monoclinic RuO4 (C2/c), -0.75% uniaxial strain along [100]
functional: MACE-MPA-0+D3(BJ) (machine-learned potential)
ΔE vs. the undeformed cell: 0.106 meV atom⁻¹
σ_uniaxial (tensile > 0): -0.303 GPa

rhombohedral Nb2CS2 (R-3m), -0.8% uniaxial strain along [11-20]
functional: r2SCAN+D3(BJ)
volume: 15.7 Å3/atom
experimental value: unstrained Nb2CS2 (R-3m): volume 15.76 Å³/atom (diffraction)

monoclinic HfTaTeSSe2 (Pm), +2.4% biaxial strain in the (001) plane
functional: DFT-LDA
D(E) averaged from about 0.4 eV below to about 0.4 eV above EF: 0.502 states/eV per atom

SrCaIrPtSn4 (Amm2), +1% biaxial strain in the (001) plane, other dimensions held
functional: DFT (PBEsol)
calculated bandgap energy: 0.00 eV

tetragonal Sc4CoAg3 (P4/mmm), +2.4% uniaxial strain along [001]
functional: PET-OMat-S (machine-learned potential)
ΔE vs. the undeformed cell: 1.628 meV atom⁻¹
σ_uniaxial (tensile > 0): 1.088 GPa

monoclinic La4IrO7 (C2/m), -4.5% uniaxial strain along [010], other dimensions held
functional: DFT (PBEsol)
D(E) averaged from about 0.4 eV below to about 0.4 eV above EF: 0.118 states/eV per atom
ΔE vs. the undeformed cell: 34.13 meV atom⁻¹
σ_uniaxial (tensile > 0): -16.68 GPa

rhombohedral LuCuO2 (R-3m), -1.6% uniaxial strain along [1-100]
functional: HSE06 hybrid DFT
volume: 14.6 Å3/atom

rhombohedral Rb3K2LiSb2 (R-3m)
functional: AM05
calculated bandgap energy: 0.62 eV

tetragonal Mg2GdCu (I4/mmm), on the lattice of Mg2GdAg
functional: DFT (PBEsol)
net magnetization: 0.00 μ_B/atom

monoclinic PNO2F6 (C2/m)
functional: r2SCAN+D3(BJ)
calculated bandgap energy: 3.97 eV

tetragonal Pt5CuP (P4/mmm), on the lattice of Pt5AgP
functional: r2SCAN meta-GGA
bulk modulus B0: 185 GPa

orthorhombic K2Au2TiSe4 (C222)
functional: DFT (PBEsol)
directional harmonic mean hole mass ⟨1/mh*⟩⁻¹: 0.548 m0
median optical transition energy: 3.659 eV

rhombohedral Ge4Sb2S7 (R-3m)
functional: DFT-LDA
calculated smallest valence-to-conduction band gap at the same k-point: 0.377 eV

Ti4RuFe3 (I4/mmm), I4/mmm order with 50% unlike pairs
functional: DFT (PBEsol)
heat of formation: -0.53 eV/atom

tetragonal Sr3Sc2O6 (I4/mmm)
functional: DFT (PBEsol)
heat of formation: -3.20 eV/atom

tetragonal K2CaH4 (I4/mmm)
functional: SevenNet-0 (machine-learned potential)
volume: 19.8 Å3/atom

triclinic C28H24N2O4S4 (P-1), at 2 GPa
functional: HSE06+D3(BJ)
calculated smallest valence-to-conduction band gap at the same k-point: 1.751 eV

monoclinic C7H8N4Te (P2_1)
functional: r2SCAN+D3(BJ)
remark: doubtful
directional harmonic mean hole mass ⟨1/mh*⟩⁻¹: 4.861 m0

C4H9NO2Se (P-1), at 6 GPa
functional: B3LYP+SOC
calculated bandgap energy: 5.06 eV

tetragonal YFeC2 (P4/nmm)
functional: r2SCAN meta-GGA
remark: doubtful
heat of formation: -0.27 eV/atom

TaW7 (C2/m), -1.6% uniaxial strain along [100]
functional: GFN1-xTB (tight binding)
volume: 16.5 Å3/atom

rhombohedral Ga4B3N7 (R3m)
functional: r2SCAN meta-GGA
C33: 640.5 GPa
C44: 115.2 GPa
Voigt-Reuss-Hill Poisson ratio ν_VRH: 0.330
empirically predicted hardness HV: 13.87 GPa
longitudinal sound velocity vl (polycrystalline): 8.207 km/s
shear sound speed (polycrystalline): 4.130 km/s

C10H8N2S (P-1), at 1.5 GPa
functional: rVV10
remark: without LO-TO splitting
maximum zone-center phonon frequency (no LO-TO splitting): 3155 1/cm

CuAu-ordered CuInS2 (P-4m2)
functional: r2SCANh
optical absorption threshold at 10 per micron: 2.371 eV
R at 589 nm: 23.16 %
refractive index at 589 nm: 2.808
Im(ñ) at 589 nm: 0.340
refractive index at 193 nm: 2.533
Im(ñ) at 193 nm: 1.471
experimental value: CuInS2 (chalcopyrite, I-42d): refractive index 2.6